First-principles data

Compound  Symmetry  Case  lab value  Method  Remark  Result
Bi2 Se1 Te2  -  two-dimensional (2D) nanosheet, double layer, interlayer rotation 180°, Te at the Se top site  -  r2SCAN+D3(BJ)  -  bilayer binding energy 0.178 J/m²
GeC (germanium carbide)  -  two-dimensional (2D) nanosheet, double layer, interlayer rotation 180°, C at the Ge top site  -  rev-vdW-DF2  -  lattice constant a 3.232 Å; mean distance to the closest neighbouring atom 1.866 Å; thickness excluding van der Waals radii 3.552 Å; spacing d between monolayer centers in the bilayer 3.545 Å
IrO2 (iridium dioxide)  -  two-dimensional (2D) nanosheet  -  r2SCAN+rVV10  -  density of states within about 0.2 eV of the Fermi energy 0.841 states/eV per atom
In1 S1 Se1 Ta1  Pmm2  superlattice with 1/1 periodicity  -  GGA-PBEsol  -  volume 21.7 Å³ per atom
Mg3In3SiGe  P1  2 + 2 superlattice  -  GGA-PBE  -  ρ_calc 4.598 g/cm3; mean distance to the closest neighbouring atom 2.801 Å; lattice constant a 6.717 Å; cell length b 6.873 Å; lattice parameter c 8.511 Å; Si–neighbour distance averaged over the 9 closest atoms 2.910 Å
chalcopyrite silver indium ditelluride  -  -  band gap = 0.96 eV  r²SCAN  -  theoretical energy gap 0.55 eV
Cd1 Hg1 Se4 Zn2  P3m1  superlattice with 1/1 periodicity  -  PET-OMat-S (machine-learned potential)  -  shear modulus (VRH average) 19.57 GPa; modulus of elasticity (Hill average) 51.71 GPa; maximum phonon frequency at Γ (simulation cell) 218.0 cm^-1
Cd1 Mg2 Se4 Zn1  C2/m  -  -  HSE  -  theoretical energy gap 1.34 eV
Co1 Cu1 Ni1  Imm2  -  -  PET-OMat-S (machine-learned potential)  -  volume 11.1 Å³ per atom
GaS (gallium monosulfide)  -  two-dimensional (2D) nanosheet  -  r2SCAN+D3(BJ)  -  electron affinity (EA) 3.63 eV
Ni1 Ru1 Si4  P4/mmm  superlattice with 1/1 periodicity  -  GGA-PBEsol  -  ΔE_f -0.43 eV per atom
Co1 P1 Zr2  P21/m  -  -  GGA-PBE  -  Zr–neighbour distance averaged over the 7 closest atoms 2.750 Å
C (carbon)  -  two-dimensional (2D) nanosheet, 2L, θ = 0°, C-over-hollow registry  -  DFT-LDA  -  bilayer binding energy 0.146 J/m²
Bi2Se3 (bismuth triselenide)  -  two-dimensional (2D) nanosheet  -  HSE  -  theoretical minimum direct band gap 1.806 eV
cubic potassium tantalum oxide  -  -  band gap = 3.5 eV (perovskite, approximate)  GLLB-SC  -  theoretical energy gap 4.33 eV
fcc iridium  Fm-3m  -  Ir (Fm-3m): product of resistivity and mean free path = 3.8 10⁻¹⁶ Ω m² (film, 295 K, by Fuchs' model, Fuchs-Sondheimer fit of resistivity against thickness)  r²SCAN  -  density of states within about 0.4 eV of the Fermi energy 0.910 states/eV per atom; directionally averaged bare plasma frequency 10.70 eV; ρ_0λ averaged over transport directions 3.737 10⁻¹⁶ Ω m²
N3 Nb1 Ta2  P-6  -  -  r²SCAN  doubtful: it includes the strain energy of another functional's geometry  ΔE_f -1.32 eV per atom
Co1 Fe1 Ni2 Pd1 Pt3  Pmm2  superlattice with 1/1 periodicity  -  EAM (force field)  -  shear modulus (VRH average) 59.04 GPa; modulus of elasticity (Hill average) 161.9 GPa; maximum phonon frequency at Γ (simulation cell) 252.8 cm^-1
Ge1 Pt2 Si1 Ti2  P-4m2  superlattice with 2/2 periodicity  -  DFT-LDA  doubtful  conduction-band effective mass 0.53 m₀
zinc-blende GaP  F-43m  -  band gap = 2.3 eV (zincblende, 300 K)  GW (G0W0 from PBE)  -  theoretical energy gap 2.09 eV
Br3 Cl3 La1 Y1  P-6  superlattice with 1/1 periodicity  -  GGA-PBE  -  hole effective mass (harmonic mean over directions) 0.931 m₀
Co1 Fe1 Ni2 Pt4  Pmmm  superlattice with 1/1 periodicity  -  GGA-PBEsol  -  ρ_calc 16.18 g/cm3; mean distance to the closest neighbouring atom 2.620 Å; lattice constant a 3.634 Å; cell length b 5.340 Å; lattice parameter c 5.355 Å; Fe–neighbour distance averaged over the 12 closest atoms 2.642 Å
Fe1 Ni1 Pd1 Pt1  Pmmm  -  -  GGA-PBEsol  -  density of states within about 0.4 eV of the Fermi energy 0.923 states/eV per atom; spin polarization P close to the Fermi level -53.52 %; largest single-site spin moment (m_max) 3.237 μ_B
Ga1 In3 S1 Se1 Te2  P3m1  superlattice with 1/1 periodicity  -  HSE06@PBE  doubtful: a single step from semilocal orbitals may not be sound here  theoretical energy gap 0.50 eV